{"formula": "TlLa2BiO7", "sg": "Imma, orthorhombic", "xc": "hybrid DFT (HSE06)", "computed band gap [eV]": 1.71}
{"formula": "Ga12O17", "sg": "C2/m, monoclinic", "xc": "hybrid DFT (HSE06)", "computed band gap [eV]": 3.71}
{"formula": "Sn5As6", "sg": "R3m, rhombohedral", "xc": "DFT (r2SCAN)", "computed band gap [eV]": 0.00}
{"formula": "La3Th2Ge3", "sg": "P63/mcm", "xc": "DFT (r2SCAN)", "computed band gap [eV]": 0.00}
{"formula": "Bi3SbTe6", "sg": "R-3m", "xc": "r²SCAN+D4", "computed band gap [eV]": 0.62}
{"formula": "Pb21RhV6O28(PO4)7", "sg": "R3, rhombohedral", "xc": "hybrid DFT (HSE06)", "computed band gap [eV]": 2.69}
{"formula": "Sr3BeIn8I32", "sg": "Cm, monoclinic", "xc": "hybrid DFT (HSE06)", "computed band gap [eV]": 2.16}
{"formula": "In2TeS2", "sg": "R-3m, rhombohedral", "xc": "hybrid DFT (HSE06)", "computed band gap [eV]": 0.00}
{"formula": "La7SnTa7MoO32", "sg": "P1, triclinic", "xc": "r²SCANh", "computed band gap [eV]": 1.88}
{"formula": "Ba3Al2As4", "sg": "C2/c, monoclinic", "xc": "hybrid DFT (HSE06)", "computed band gap [eV]": 1.62}
{"formula": "Ca7SnGe12O32", "sg": "Cm", "xc": "hybrid DFT (HSE06)", "computed band gap [eV]": 3.16}
{"formula": "GaAlSbAs", "sg": "R3m, rhombohedral", "xc": "r²SCAN+rVV10", "computed band gap [eV]": 0.00}
{"formula": "GePBr", "sg": "Pnma, orthorhombic", "xc": "hybrid DFT (HSE06)", "computed band gap [eV]": 2.67}
{"formula": "skippenite (Bi2TeSe2)", "sg": "R-3m, rhombohedral", "xc": "r²SCAN+rVV10", "computed band gap [eV]": 0.98, "experiment": "Bi2TeSe2 (alloy, R-3m): band gap 0.25 eV (ARPES at 10-80 K)"}
{"formula": "Ba4Cu3O6(SO4)", "sg": "I-43m, cubic", "xc": "r²SCAN+U", "computed band gap [eV]": 0.99}
{"formula": "FeSn(BO3)2", "sg": "R-3, rhombohedral", "xc": "hybrid DFT (HSE06)", "computed band gap [eV]": 2.93}
{"formula": "YCoC2", "sg": "P41", "xc": "hybrid DFT (HSE06)", "computed band gap [eV]": 0.91}
{"formula": "CaZnAsF", "sg": "P4/nmm, tetragonal", "xc": "hybrid DFT (HSE06)", "computed band gap [eV]": 1.94}
{"formula": "LaBO3", "sg": "C2/c, monoclinic", "xc": "hybrid DFT (HSE06)", "computed band gap [eV]": 6.61}
{"formula": "ZnAlMoO4", "sg": "R3m, rhombohedral", "xc": "DD-r²SCANH with spin-orbit coupling", "computed band gap [eV]": 3.45}
{"formula": "Pb3MgSe4", "sg": "Cmmm, orthorhombic", "xc": "hybrid DFT (HSE06)", "computed band gap [eV]": 0.67}
{"formula": "Na2MgGeO4", "sg": "I-4, tetragonal", "xc": "hybrid DFT (HSE06)", "computed band gap [eV]": 5.22}
{"formula": "TiSn2O6", "sg": "P-421m, tetragonal", "xc": "hybrid DFT (HSE06)", "computed band gap [eV]": 3.26}
{"formula": "Lu14Si14O47", "sg": "Cm, monoclinic", "xc": "hybrid DFT (HSE06)", "computed band gap [eV]": 3.49}
{"formula": "Cd3TeSe2", "sg": "Fdd2", "xc": "HSE06 with spin-orbit coupling", "computed band gap [eV]": 1.25}
{"formula": "KBa31Ti7PN32", "sg": "P1, triclinic", "xc": "r²SCANh", "computed band gap [eV]": 1.88}
{"formula": "NiTh2N3", "sg": "Immm", "xc": "DFT (r2SCAN)", "computed band gap [eV]": 0.00}
{"formula": "Na3AuO2", "sg": "P42/mnm, tetragonal", "xc": "hybrid DFT (HSE06)", "computed band gap [eV]": 3.01}
{"formula": "RbBiO3", "sg": "Fd-3m", "xc": "DFT (r2SCAN)", "computed band gap [eV]": 0.16}
{"formula": "Ta2Te2O11", "sg": "Imm2, orthorhombic", "xc": "hybrid DFT (HSE06)", "computed band gap [eV]": 4.11}
{"formula": "Se2O5", "sg": "P21/c", "xc": "hybrid DFT (HSE06)", "computed band gap [eV]": 4.68}
{"formula": "Cd6(SH)S5Cl", "sg": "P21/m", "xc": "HSE06+D3", "computed band gap [eV]": 2.47}